Computed values

Q: What does PET-MAD-S 1.6 (machine-learned potential) give for K2SnBr3I3 (#42)?
A: The formation energy per atom is -1.30 eV atom⁻¹.

Task: estimate the PET-OMat-S (machine-learned potential) result for CaMnBi2 (#119).
Answer: average volume per atom 27.9 A^3/atom
As measured, CaMnBi2 (P4/nmm) has a volume of 28.05 Å³/atom (diffraction).

Task: estimate the PBE result for TiFePt3Ni3 (#115) (on the lattice of CoFePt3Ni3).
Answer: average nearest-neighbor distance 2.589 Å and average nearest-neighbor distance at the 12-coordinate Ti site 2.684 Å

Q: What does PBEsol give for NiAs-type SnCu (P63/mmc)?
A: The average volume per atom is 18.4 A^3/atom.
Experimentally, it has a volume of 19.33 Å³/atom (diffraction).

Q: What does PBE give for MnFeCo2Ni4 (#25) (+2.25% biaxial strain in the (001) plane)?
A: The total magnetic moment per atom is 1.42 μB per atom.

Task: estimate the r2SCAN result for FeCoB (#46) (+1.5% biaxial strain in the (001) plane).
Answer: total magnetic moment per atom 1.21 μB per atom

Task: estimate the LDA result for a 2D sheet of SnS (stannous sulfide).
Answer: cell length a 4.000 Å, cell parameter along the b axis 4.030 Å, average nearest-neighbor distance 2.540 Å and thickness excluding van der Waals radii 2.866 Å

Q: What does PBEsol give for CsI (Fm-3m) (+3% biaxial strain in the (001) plane, other dimensions held)?
A: The energy relative to the unstrained structure is 7.149 meV atom⁻¹ and the mean in-plane stress (negative in compression) is 0.647 GPa.

Task: estimate the LDA result for ZrO2 (zirconium oxide) (#137).
Answer: average volume per atom 10.8 A^3/atom
Measurements on it find a volume of 11.13 Å³/atom (diffraction).

Q: What does r2SCAN+D3(BJ)-ATM give for Ca3Cu2O4Cl2 (I4/mmm)?
A: The density of states N(E) averaged over approximately EF ± 0.4 eV is 0.138 states/eV per atom.

Q: What does PBE give for Hf2FeNi3 (P63/mmc)?
A: The cell length a is 4.852 Å and the unit cell dimension c is 8.063 Å.

Q: What does PET-OMAD-S (machine-learned potential) give for ordered Mg0.25Cd0.25Zn0.5O (#156) (-1.5% biaxial strain in the (0001) plane, other dimensions held)?
A: The energy relative to the unstrained structure is 4.862 meV atom⁻¹ and the mean in-plane stress (negative in compression) is -4.189 GPa.